Simulation summary

| formula | symmetry | case | theory | remark | result | experimental value |
|---|---|---|---|---|---|---|
| LiSSeY | R3m, rhombohedral | - | TASK | - | calculated Eg (direct) 3.975 eV | - |
| ordered NbAs0.25P0.75 | C2, monoclinic | (001)-plane biaxial strain: -1.5% | PET-OMat-S (machine-learned potential) | - | atomic volume 16.2 Å^3/atom | - |
| Heusler ScPd2In | Fm-3m | on the lattice of TiPd2In | GGA-PBEsol | without LO-TO splitting | maximum zone-center phonon frequency (no LO-TO splitting) 239 cm-1 | - |
| Cs2ThIBr5 | Cm | - | GGA-PBEsol | - | mean clamped-ion dielectric constant 3.425; n_avg (long-wavelength limit, mean over directions) 1.851 | - |
| Pd3Ru | Pm-3m, cubic | - | BEEF-vdW | - | bulk modulus 179 GPa | - |
| AlLaPt | P4/nmm | - | r2SCAN+SOC | - | formation energy -1.09 eV/atom | - |
| Ni3Sn4 | C2/m | at 20 GPa | GGA-PBEsol | - | lowest zone-center optical phonon frequency (negative if imaginary) 113.1 cm-1 | - |
| OZn | P3m1, trigonal | - | r2SCAN+D3(BJ) | doubtful | mean clamped-ion dielectric constant 4.444; n_avg (long-wavelength limit, mean over directions) 2.108 | OZn (wurtzite, P63mc): electronic permittivity = 3.7 (298 K), refractive index = 2 (300 K) |
| Ba2ZrTiN4 | I-4 | - | GGA-PBEsol | - | c13 76.09 GPa; c33 86.12 GPa; c44 35.98 GPa; νH 0.352; polycrystalline P-wave velocity 4.924 km/s; polycrystalline transverse sound velocity 2.353 km/s | - |
| ordered Na0.5Rb0.5Te0.5Se0.5 | P3m1, trigonal | - | MGGAC | - | me* 0.23 m_e | - |
| NaS2Y | P2/m, monoclinic | - | r²SCAN | - | calculated electronic band gap 2.80 eV | NaS2Y (R-3m): band gap = 4.01 eV (doped, band edge in photoluminescence excitation) |
| BeMgSe4Zn2 | R3m, rhombohedral | using the MgBeZn2S4 cell parameters | HSE | - | lowest zone-center optical phonon frequency (negative if imaginary) 18.48 cm-1 | - |
| Si2STe2Se | Cm | - | HSE06+D3 | - | frequency of the highest optical mode at Γ in the computed cell 548.8 cm-1; mixing enthalpy with respect to Cm Si2SSe3 and Cm Si2STe3 6.813 meV/atom | - |
| BeHgMg2Te4 | R3m | - | r²SCAN | - | lowest zone-center optical phonon frequency (negative if imaginary) 21.66 cm-1; mean clamped-ion dielectric constant 6.754; n_avg (long-wavelength limit, mean over directions) 2.599 | - |
| Ag2BGaSe4 | I-4, tetragonal | - | mBEEF | - | me* 0.14 m_e | - |
| MgHg2S3 | Immm | - | GGA-PBEsol | - | DOS near EF (about ±0.2 eV) 0.276 states/eV per atom; G_VRH 22.44 GPa; Hill-averaged Young's modulus 61.51 GPa; νH 0.370; polycrystalline P-wave velocity 3.842 km/s; polycrystalline transverse sound velocity 1.744 km/s | - |
| ordered GeS1.5Se0.5 | Pm, monoclinic | (100)-plane biaxial strain: -2% | rVV10 | - | strain energy Es 8.643 meV/atom; mean biaxial stress (tension positive) -3.297 GPa | - |
| ScTa3Zr2 | P-62m, hexagonal | - | r²SCAN | - | volumetric mass density 10.42 g/cm^3; avg. NN distance rNN 3.031 angstrom; lattice parameter a 5.277 angstrom; c lattice constant 5.092 angstrom; ⟨d⟩ from the Ta site to its 12 NNs 3.071 angstrom | - |
| BaFe2Sb2 | I4/mmm, tetragonal | - | GGA-PBEsol | not the ground state | calculated electronic band gap 0.00 eV | - |
| AlN4Sc2Y | R-3m, rhombohedral | - | r²SCAN | - | atomic volume 11.4 Å^3/atom | - |
| Pb3ZnS3Te | Pm | - | HISS | - | calculated electronic band gap 1.91 eV | - |
| ordered Mg0.75Zn0.25O | Pmmm, orthorhombic | uniaxial [010] strain of -3% | LDA | - | strain energy Es 7.700 meV/atom; uniaxial stress σ (positive in tension) -9.252 GPa | - |
| Bi4CdGa4Te | R3m, rhombohedral | (11-20)-plane biaxial strain: -1.5% | r²SCAN | - | lowest zone-center optical phonon frequency (negative if imaginary) 21.68 cm-1 | - |
| AuCaO2 | C2/m, monoclinic | - | r²SCAN | - | lowest zone-center optical phonon frequency (negative if imaginary) 76.81 cm-1; directionally averaged lattice thermal conductivity κL at room temperature 6.399 W/(m·K); average lattice thermal conductivity of the isotopically pure crystal at room temperature 6.426 W/(m·K) | - |
| antifluorite Mg2Si | - | (111)-plane biaxial strain: +1% | AM05 | - | atomic volume 21.5 Å^3/atom | unstrained Mg2Si (Fm-3m): volume = 21.22 Å³/atom (diffraction) |
| CaHMgP | R-3m, rhombohedral | - | GGA-PBEsol | - | c13 27.38 GPa; c33 78.68 GPa; c44 43.72 GPa; νH 0.205; polycrystalline P-wave velocity 6.884 km/s; polycrystalline transverse sound velocity 4.194 km/s | - |
| AlBP2 | Pmc2_1, orthorhombic | - | PET-OMat-S (machine-learned potential) | - | directionally averaged lattice thermal conductivity κL at room temperature 71.53 W/(m·K); average lattice thermal conductivity of the isotopically pure crystal at room temperature 72.36 W/(m·K) | - |
| powellite (CaMoO4) | - | - | DD-RSH-CAM | - | calculated electronic band gap 6.47 eV | band gap = 3.87 eV (powder, optical band gap) |
| ordered Cd0.125Zn0.875Te | P3m1, trigonal | - | PET-MAD-S 1.6+D3(BJ) (machine-learned potential) | - | atomic volume 28.7 Å^3/atom | - |
| IrMgTiTl | F-43m, cubic | - | GGA-PBEsol | - | bulk modulus 143 GPa | - |
| CuP3Ti2 | P-4m2, tetragonal | - | r2SCAN+SOC | - | calculated electronic band gap 0.00 eV | - |
| ordered YSc0.5Ga0.5N2 | R3m, rhombohedral | - | GGA-PBEsol | - | lattice parameter a 3.289 angstrom; c lattice constant 31.44 angstrom; volumetric mass density 5.896 g/cm^3; avg. NN distance rNN 2.286 angstrom | - |